SnO2 (No. 180) by DFT (LDA) -> V/N 21.4 Å³/atom [expt.: SnO2 (P42/mnm): volume = 11.91 Å³/atom (diffraction)]
Sn4CuAu3 (No. 10) by DFT (PBE) -> V/N 22.7 Å³/atom
MgHgPtGd (No. 216), external pressure of 4.5 GPa by MACE-MPA-0 (machine-learned potential) -> V/N 20.4 Å³/atom
FeCo (No. 166) by DFT (PBEsol) -> V/N 10.8 Å³/atom [expt.: FeCo (Pm-3m): volume = 11.66 Å³/atom (diffraction)]